HfAs (P63/mmc) / DFT (PBE) / formation enthalpy: -0.95 eV atom⁻¹
monoclinic ordered K$_{1.5}$Na$_{0.5}$SnO$_{3}$ (C2/m) / r2SCANh / formation enthalpy: -1.83 eV atom⁻¹
Cs2Hg3S4 (C2/c), no spin / r2SCAN+rVV10 / average volume per atom: 30.0 Å3/atom [observed: Cs2Hg3S4 (Ibam): volume 29.19 Å³/atom (293 K, diffraction)]
FeCo5Pt2 (P4/mmm) / DFT (r2SCAN) / largest atomic magnetic moment: 3.19 Bohr magnetons / abs((N_↑ − N_↓)/(N_↑ + N_↓)) at E$_{F}$: 66 % / magnetic energy difference ΔE = E$_{other}$ − E$_{FM}$ (lowest-energy other order): 86 meV per magnetic atom
monoclinic Ca$_{2}$Sc$_{5}$O$_{9}$ (C2/m) / DFT (PBE) / average volume per atom: 12.0 Å3/atom
Ba2NI (P-3m1) / r2SCAN+rVV10 / formation enthalpy: -1.31 eV atom⁻¹
ZnAl2Se4 (I-4) / DD-RSH-CAM with spin-orbit coupling / calculated band-gap energy: 3.86 eV [observed: band gap 3.52 eV (13 K, optical energy gap)]
TlSr2TaO6 (R-3) / r2SCANh / calculated E$_{g}$ (direct): 4.16 eV / ρ$_{calc}$: 7.83 g/cc / formation energy ΔE$_{cp}$ relative to the most competing phases: 13 meV atom⁻¹
rhombohedral PbBeF$_{6}$ (R-3) / DFT (PBEsol) / ρ$_{calc}$: 5.91 g/cc
monoclinic RbTaReO$_{6}$ (Cm) / r2SCAN+rVV10 / calculated E$_{g}$ (direct): 0.41 eV
Sr2CuGa2O7 (P-421m) / DFT (r2SCAN) / largest atomic magnetic moment: 1.06 Bohr magnetons / μ_0M_s: 0.00 T / magnetic energy difference ΔE = E$_{other}$ − E$_{FM}$ (lowest-energy other order): -25 meV per magnetic atom
monoclinic PtI$_{3}$Cl (Cc) / r2SCAN+rVV10 / ρ$_{calc}$: 5.96 g/cc / atomization energy per atom: 2.59 eV atom⁻¹